Computed values

HSE06@PBE gives otavite (cadmium carbonate) a computed smallest direct gap of 5.471 eV.
LDA predicts that GeSi2 in P-3m1 (-2% biaxial strain in the (0001) plane) has a hole mass (harmonic mean over directions) of 0.191 m_e, an energy relative to the unstrained cell of 11.38 meV/atom and a mean in-plane stress, positive in tension of -4.647 GPa.
GGA-PBEsol predicts that TaVNb2S10 in Cm has a density of 3.796 g/cm³, a mean distance to the nearest neighbour of 2.301 Å, a lattice constant a of 9.590 Å, a lattice constant b of 9.324 Å, a lattice constant c of 7.620 Å and a β of the conventional cell of 108.6 °.
r²SCAN gives Ge2Ga2Te5 in P-3m1 (remark: doubtful: it includes the strain energy of another functional's geometry) a formation energy of -0.10 eV per atom.
AM05 gives GeSc2Se2Te2 in C2 (C2 order) (remark: doubtful: the gap is so narrow that the bands may be inverted) a hole mass (harmonic mean over directions) of 0.289 m_e.
HSE06 gives PbCaFeNbO6 in F-43m (remark: not the ground state) a largest spin moment on one atom of 4.070 μB.
GGA-PBE predicts that Ca3Ni4Ga4 in I-43m has a lattice constant a of 7.392 Å.
PBE+D3 predicts that cadmium antimonide in Pbca (+1.5% biaxial strain in the (001) plane, other dimensions held) has an energy relative to the unstrained cell of 4.140 meV/atom and a mean in-plane stress, positive in tension of 1.442 GPa.
GGA-PBEsol gives TiWNS in P-6m2 a density of states within about 0.2 eV of the Fermi level of 0.561 states/eV per atom.
GGA-PBEsol predicts that TiNbO4 in I-4m2 (+4.5% uniaxial strain along [001], other dimensions held) has a net magnetic moment of 0.11 μB per atom.
In the lab, Fe0.6Ni0.4 (alloy, Fm-3m) shows a saturation moment per atom of 1.78 μB (magnetisation). GGA-PBE predicts that Fe3Ni2 in P4/mmm has a net magnetic moment of 1.80 μB per atom.
AM05 predicts that HfW2MoO8 in P2/m has a density of states within about 0.4 eV of the Fermi level of 0.389 states/eV per atom.